Calculated properties

crystal & symmetry & system & functional & remark & result & experimental value \\
\hline
rhombohedral MgSc2MnO6 & R-3 & Cu_Mg defect, 1 out of 4 & r2SCAN & doubtful & unit cell dimension a 5.265 Å; c lattice constant 13.16 Å; average distance from the dopant site to its 6 nearest neighbors 2.063 Å; change in cell volume per atom 0.029 % & - \\
Sr2TiTaO6 & Fm-3m & - & PBEsol & - & electronic density of states near the Fermi level (within about 0.4 eV) 0.194 states/eV per atom & - \\
monoclinic Hf2CoNi6(001) slab & C2/m & t_film = 17.8 Å & HISS & - & net magnetic moment μ 0.4 μB per atom & - \\
cubic MgPtAs(110) slab & F-43m & t_film = 10.7 Å & HSE06 & - & electronic density of states near the Fermi level (within about 0.2 eV) 0.283 states/eV per atom & - \\
triclinic Cu3Nb2O8 & P-1 & - & HSE06 & not the ground state & maximum spin magnetic moment on a single atom 0.761 Bohr magnetons & ordered moment 0.89 μB (for Cu, the larger of two copper sites' moments, at 1.6 K, by neutron diffraction, on a powder) \\
wurtzite-stannite Cu2CdSiSe4 & - & Ta_Cd defect, 1 out of 4 & r2SCAN & - & calculated width of the largest electronic gap close to E_F 0.444 eV; calculated E_LUMO − E_HOMO 0.000 eV & - \\
hexagonal Cr4AlGeC2(11-20) slab & P-6m2 & t_film = 4.3 Å & r2SCAN & - & net magnetic moment μ 1.2 μB per atom & - \\
orthorhombic Pt2B & Fddd & - & PBEsol & - & ΔH_f -0.3 eV per atom & - \\
orthorhombic CsNa2H3 & Immm & Ca_Na defect, 1 out of 18 & r2SCAN & - & energy of substitution 0.6 eV & - \\
tetragonal NiCu5In2 & P4/mmm & V_In^{0} defect (next to 12 Cu), 32-atom cell, chemical potentials of the pure elements & PBEsol & - & formation energy E_f 1.6 eV & - \\
rhombohedral Sr2IrNi & R3m & - & r2SCAN & - & electronic density of states near the Fermi level (within about 0.4 eV) 1.138 states/eV per atom & - \\
orthorhombic Ti2CoNiSi2 & Pmc2_1 & - & MACE-MPA-0 (machine-learned potential) & - & mean atomic volume 13 Å³/atom & - \\